Task: estimate the DFT-HSE06 result for gurimite (Ba₃V₂O₈) (biaxially strained by +1% in the (0001) plane).
Answer: calculated direct band gap 5.594 eV, ΔE vs. the undeformed cell 1.023 meV atom⁻¹ and half-trace of the in-plane stress tensor (compression negative) 1.185 GPa
In the lab, unstrained Ba3V2O8 (rhombohedral, R-3m) shows an optical gap of 4.0 eV (fundamental absorption boundary, optical absorption).

Q: What does OFR2 give for Pb₃SnHgS₅ in R3m?
A: The calculated direct band gap is 0.469 eV.

Q: What does HSE06+D3(BJ) give for Zr₂TiS₄Se₂ in Cm?
A: The calculated direct band gap is 1.256 eV.

Task: estimate the DFT-HSE06 result for Ag2GeS3 in Cc (-1.5% biaxial strain in the (001) plane).
Answer: calculated direct band gap 1.329 eV
In experiments on unstrained Ag2GeS3 (Cmc21), the smallest direct gap is 2.13 eV (powder, UV-vis diffuse reflectance).

Task: estimate the DFT-HSE06 result for delafossite GaCuO₂.
Answer: calculated direct band gap 3.826 eV
Experiment gives GaCuO2 (Pna21) an optical gap of 1.47 eV (at an unstated temperature, by diffuse reflectance, on a powder).

Q: What does DFT-r2SCAN give for pyrite-type PtO₂ (remark: doubtful: the gap is so narrow that the bands may be crossed or inverted)?
A: The calculated direct band gap is 0.470 eV.

Q: What does DFT-HSE06 give for SbIn₃S₄Te₂ in Cm (ε_[001] = -0.8%, uniaxial)?
A: The calculated direct band gap is 2.316 eV.

Task: estimate the rev-vdW-DF2 result for CdPb₂ZnO₄ in Imm2.
Answer: calculated direct band gap 1.372 eV